Calculations on tetragonal ZrSnTe in P4/nmm with r2SCAN meta-GGA yield a cell volume per atom of 24.6 A^3/atom. With r²SCAN+rVV10, we obtain for tetragonal AcSbTe<sub>3</sub>Se in P4mm a cell volume per atom of 31.0 A^3/atom. With r2SCAN meta-GGA, we obtain for NaZnP in F-43m a cell volume per atom of 18.7 A^3/atom. Calculations on TlInSe2 in P63/mmc with r2SCAN meta-GGA yield a cell volume per atom of 27.2 A^3/atom. In experiments on TlInSe2 (I4/mcm), the volume is 27.90 Å³/atom (diffraction). Calculations on tetragonal Pt<sub>5</sub>SiSb in P4/mmm with r2SCAN meta-GGA yield a cell volume per atom of 16.1 A^3/atom. With r2SCAN meta-GGA, we obtain for tetragonal K<sub>2</sub>Na<sub>3</sub>LiSb<sub>2</sub> in P-4m2 a cell volume per atom of 27.4 A^3/atom. With r²SCAN+rVV10, we obtain for orthorhombic SiH<sub>2</sub> in Cmcm a cell volume per atom of 12.9 A^3/atom. With r2SCAN meta-GGA, we obtain for tetragonal Ba<sub>2</sub>Mn<sub>2</sub>SbAsF<sub>2</sub> in P4mm a cell volume per atom of 23.3 A^3/atom.